DFT results

With PET-MAD-S 1.6+D3(BJ) (machine-learned potential), we obtain for cubic TiGeSi4N8 [F-43m, no. 216] an isotropic shear modulus μ (Hill approximation) of 179.4 GPa, a Hill-averaged Young's modulus of 439.9 GPa, an elastic tensor component C11 of 433.4 GPa, an elastic tensor component C12 of 185.3 GPa, an elastic tensor component C44 of 229.6 GPa and a Poisson's ratio (Voigt–Reuss–Hill average) of 0.226.

Calculations on tetragonal cobalt nickel silicide (Co3Ni2Si10) [I4/mmm, no. 139] with PET-OMat-S (machine-learned potential) yield an isotropic shear modulus μ (Hill approximation) of 53.83 GPa, a Hill-averaged Young's modulus of 144.7 GPa, an elastic tensor component C11 of 234.5 GPa, an elastic tensor component C12 of 101.7 GPa, an elastic tensor component C13 of 129.5 GPa and an elastic tensor component C33 of 202.3 GPa.

With GFN1-xTB (tight binding), we obtain for r-boron nitride an isotropic shear modulus μ (Hill approximation) of 78.86 GPa, a Hill-averaged Young's modulus of 195.7 GPa, an elastic tensor component C11 of 838.7 GPa, an elastic tensor component C12 of 238.8 GPa, an elastic tensor component C13 of 1.21 GPa and an elastic tensor component C33 of 10.47 GPa. As measured, BN (hexagonal, P63/mmc) has a Young's modulus of 35 GPa (ceramic, hot-pressed, perpendicular direction). As measured, BN (zincblende, F-43m) has a shear modulus of 410 GPa (ceramic, resonance ultrasound spectroscopy with micromechanics correction).

Calculations on trigonal ordered CuGa0.5Al0.5O2 [P-3m1, no. 164] with DFT (PBE) yield an isotropic shear modulus μ (Hill approximation) of 67.86 GPa, a Hill-averaged Young's modulus of 178.2 GPa, an elastic tensor component C11 of 250.4 GPa, an elastic tensor component C12 of 77.21 GPa and an elastic tensor component C13 of 88.28 GPa.

Calculations on monoclinic Au2SiS3 [Cc, no. 9] with PET-OMat-S (machine-learned potential) yield an isotropic shear modulus μ (Hill approximation) of 12.38 GPa, a Hill-averaged Young's modulus of 29.43 GPa, a Poisson's ratio (Voigt–Reuss–Hill average) of 0.189, a polycrystalline P-wave velocity of 2.486 km/s, a S-wave velocity of the polycrystalline material of 1.540 km/s and a θD^el of 167.5 K.

With SevenNet-l3i5 (machine-learned potential), we obtain for rock-salt YN [Fm-3m] an isotropic shear modulus μ (Hill approximation) of 105.9 GPa, a Hill-averaged Young's modulus of 258.9 GPa, an elastic tensor component C11 of 285.4 GPa, an elastic tensor component C12 of 90.13 GPa, an elastic tensor component C44 of 111.9 GPa and a Poisson's ratio (Voigt–Reuss–Hill average) of 0.222.

With MACE-MPA-0+D3(BJ) (machine-learned potential), we obtain for trigonal ordered Hf0.6Zr0.4S2 [P-3m1, no. 164] an isotropic shear modulus μ (Hill approximation) of 24.68 GPa, a Hill-averaged Young's modulus of 62.83 GPa, an elastic tensor component C11 of 156.3 GPa, an elastic tensor component C12 of 33.29 GPa, an elastic tensor component C13 of 14.10 GPa and an elastic tensor component C33 of 48.85 GPa.

Calculations on tetragonal ordered Cd0.5Hg0.5Te [P-4m2, no. 115] with PBE+D3(BJ) yield an isotropic shear modulus μ (Hill approximation) of 11.83 GPa, a Hill-averaged Young's modulus of 32.29 GPa, an elastic tensor component C11 of 59.67 GPa, an elastic tensor component C12 of 24.56 GPa, an elastic tensor component C13 of 35.13 GPa and an elastic tensor component C33 of 48.10 GPa.

With GFN1-xTB (tight binding), we obtain for tetragonal gallium aluminum arsenide (Ga2AlAs3) [I-4m2, no. 119] an isotropic shear modulus μ (Hill approximation) of 28.19 GPa, a Hill-averaged Young's modulus of 72.96 GPa, an elastic tensor component C11 of 100.9 GPa, an elastic tensor component C12 of 29.85 GPa, an elastic tensor component C13 of 46.53 GPa and an elastic tensor component C33 of 84.01 GPa.

With MACE-MPA-0 (machine-learned potential), we obtain for hexagonal ScNbN2Cl2 [P-6m2, no. 187] an isotropic shear modulus μ (Hill approximation) of 15.32 GPa, a Hill-averaged Young's modulus of 41.29 GPa, an elastic tensor component C11 of 100.8 GPa, an elastic tensor component C12 of 42.50 GPa, an elastic tensor component C13 of 10.31 GPa and an elastic tensor component C33 of 85.87 GPa.

With PET-MAD-S 1.6+D3(BJ) (machine-learned potential), we obtain for monoclinic PbGeF8 [C2/m, no. 12] an isotropic shear modulus μ (Hill approximation) of 36.34 GPa, a Hill-averaged Young's modulus of 86.31 GPa and a Poisson's ratio (Voigt–Reuss–Hill average) of 0.188.

With rev-vdW-DF2, we obtain for B2NP [P-6m2] (remark: doubtful) an isotropic shear modulus μ (Hill approximation) of 43.99 GPa, a Hill-averaged Young's modulus of 113.7 GPa, an elastic tensor component C11 of 438.9 GPa, an elastic tensor component C12 of 228.7 GPa, an elastic tensor component C13 of 0.18 GPa and an elastic tensor component C33 of 33.13 GPa.

Calculations on cubic Pt-Mg compound PtMg2 [Fm-3m, no. 225] with MACE-MPA-0 (machine-learned potential) yield an isotropic shear modulus μ (Hill approximation) of 23.13 GPa, a Hill-averaged Young's modulus of 62.00 GPa, an elastic tensor component C11 of 104.9 GPa, an elastic tensor component C12 of 44.64 GPa, an elastic tensor component C44 of 19.35 GPa and a Poisson's ratio (Voigt–Reuss–Hill average) of 0.340.

With DFT (PBEsol), we obtain for cubic ordered CsTa0.5Nb0.5O3 [Fm-3m, no. 225] an isotropic shear modulus μ (Hill approximation) of 122.0 GPa, a Hill-averaged Young's modulus of 300.6 GPa, an elastic tensor component C11 of 366.0 GPa, an elastic tensor component C12 of 96.94 GPa and an elastic tensor component C44 of 114.4 GPa.

Calculations on orthorhombic ordered Ga0.5Al0.5P0.5Sb0.5 [Pmm2, no. 25] with PET-OMat-S (machine-learned potential) yield an isotropic shear modulus μ (Hill approximation) of 35.42 GPa, a Hill-averaged Young's modulus of 88.53 GPa, a Poisson's ratio (Voigt–Reuss–Hill average) of 0.250, a Vickers hardness (empirical model) of 5.348 GPa, a polycrystalline P-wave velocity of 5.085 km/s and a S-wave velocity of the polycrystalline material of 2.937 km/s.

With MACE-MPA-0 (machine-learned potential), we obtain for cubic Gd-Au-Sn compound GdAuSn [F-43m, no. 216] an isotropic shear modulus μ (Hill approximation) of 36.35 GPa, a Hill-averaged Young's modulus of 95.69 GPa, an elastic tensor component C11 of 130.3 GPa, an elastic tensor component C12 of 65.12 GPa, an elastic tensor component C44 of 39.10 GPa and a Poisson's ratio (Voigt–Reuss–Hill average) of 0.316.